## orthorhombic Sr3SnO5 (Imma)
r2SCAN meta-GGA results
average volume per atom: 15.8 Å3/atom

## Ag2ZnO2 (P41212), (100) surface
r2SCAN meta-GGA results
surface energy σ: 0.75 J/m^2

## triclinic Hg11RuTe4S8 (P1)
r2SCAN+rVV10 results
shear elastic modulus: 11 GPa
Young modulus: 31 GPa

## monoclinic AlP (P2/m)
r2SCAN meta-GGA results
D_calc: 2.33 g/cm³
E_compound − E_competing phases: 40 meV atom⁻¹
cohesive energy: 4.19 eV per atom
experiment: AlP (F-43m): density 2.42 g/cm³; AlP (zincblende, F-43m): cohesive energy 4.21 eV per atom

## monoclinic K4LiCuAs2 (C2/m)
HSE06 hybrid DFT results
calculated bandgap: 1.59 eV

## tetragonal Ir10Be3Ga7 (P4mm)
r2SCAN meta-GGA results
D_calc: 15.60 g/cm³
E_compound − E_competing phases: -3 meV atom⁻¹
cohesive energy: 5.64 eV per atom
electronic density of states at the Fermi level N(EF): 0.13 per eV per atom

## monoclinic CsKCa6Ge2As2 (P2/m)
r2SCAN meta-GGA results
surface area fraction of the dominant form on the equilibrium crystal shape: 79 %
ECS flatness: 7.35
equilibrium crystal shape (ECS) elongation: 1
formation energy at a particle size of 5 nm: -0.779 eV per atom

## hexagonal Li2Nb3O6H (P-6m2)
r2SCAN meta-GGA results
shear elastic modulus: 89 GPa
Young modulus: 229 GPa

## cubic Zr7Nb2N9 (Fm-3m), spin polarization neglected
r2SCAN meta-GGA results
formation enthalpy: -1.76 eV per atom

## orthorhombic Co5Ga2C (Cmmm)
r2SCAN meta-GGA results
remark: the magnetic order is undecided
maximum local magnetic moment: 1.65 Bohr magnetons
saturation magnetisation μ_0M_s: 0.26 T
abs((N_↑ − N_↓)/(N_↑ + N_↓)) at EF: 15 %
energy gain of the FM state over the most stable alternative spin configuration: -17 meV per magnetic atom

## hexagonal Ba7Ga6C36 (P-62m)
r2SCAN meta-GGA results
total magnetic moment per atom: 0.00 μ_B/atom

## cubic Li2ZnF4 (Fd-3m)
DFT (PBEsol) results
total magnetic moment per atom: 0.00 μ_B/atom

## monoclinic Ba4P2S(010) surface (Cc)
r2SCAN+rVV10 results
surface energy σ: 0.75 J/m^2

## PbBr2 (P-3m1), (01-13) surface
r2SCAN+rVV10 results
surface energy σ: 0.18 J/m^2

## SnAs (C2/m), interstitial H
r2SCAN+rVV10, against HSE06's band edges results
ΔE_form(H_i, q = +1) at the VBM: 1.07 eV

## orthorhombic Bi2Nb4O13 (Cmc21)
r2SCAN+rVV10 results
total magnetic moment per atom: 0.00 μ_B/atom

## orthorhombic MgBe3Te4 (Pmn21)
r2SCAN meta-GGA results
calculated bandgap: 2.71 eV

## tetragonal SmMgGe (I4/mmm), elements: metals
r2SCAN meta-GGA results
minimum swap energy ΔE_swap over pairs of unlike atoms: 2.36 eV

## rutile CrO2 (P42/mnm), face: (0 0 1)
DFT (PBEsol) results
remark: with most of the surface rearranged
{001} Wulff area fraction: 4 %

## NbMnCo2 (Fm-3m), (331) surface
r2SCAN meta-GGA results
electron work function: 4.40 eV

## triclinic ScVO4 (P-1)
HSE06 hybrid DFT results
calculated bandgap: 4.81 eV
experiment: ScVO4 (I41/amd): optical gap 3.49 eV (77 K, lowest band of the luminescence excitation spectrum)

## orthorhombic NaMo3Se3 (Pnma)
r2SCAN+rVV10 results
total magnetic moment per atom: 0.00 μ_B/atom

## cubic FeZr4Ru3Te4(100) surface (P-43m)
DD-RSH-CAM, as a correction to r2SCAN+rVV10 results
ionisation energy (DD-RSH-CAM): 3.90 eV
depth of the DD-RSH-CAM conduction band minimum below the vacuum level: 2.45 eV

## hexagonal Sm2NiSiF2 (P63/mmc)
r2SCAN meta-GGA results
average volume per atom: 17.1 Å3/atom

## monoclinic K9Sc6Sb7Se24 (C2/m), neutral Sc vacancy
r2SCAN+rVV10 results
vacancy-induced Δμ_tot: 0.00 Bohr magnetons

## Ga2Ge2O7 (P21/c)
r2SCAN meta-GGA results
D_calc: 5.02 g/cm³
E_compound − E_competing phases: 56 meV atom⁻¹
cohesive energy: 4.91 eV per atom

## rhombohedral Pt9Te7 (R3m)
r2SCAN+rVV10 results
total magnetic moment per atom: 0.00 μ_B/atom

## orthorhombic Rb2SnO3 (Cmcm)
HSE06 hybrid DFT results
calculated lowest direct bandgap: 3.93 eV
calculated electronic band gap Eg with SOC included: 3.93 eV

## hexagonal LaAuSe (P63/mmc)
HSE06 hybrid DFT results
calculated bandgap: 0.00 eV

## orthorhombic Pt2SiP2Se(010) surface (Pca21), slab: large
the study of adsorption in HSE06+D4 (starting from r2SCAN+rVV10's structures) results
NH3 adsorption energy (HSE06+D4): -1.44 eV

## tetragonal Pd3Pb3Bi4(107) surface (I4/m)
r2SCAN+rVV10 results
surface energy σ: 0.69 J/m^2

## β-K2SO4-type Ba2SiO4
HSE06 hybrid DFT results
formation enthalpy: -3.09 eV per atom
experiment: formation enthalpy -2287.8 kJ/mol, or -3.3874 eV/atom (298 K)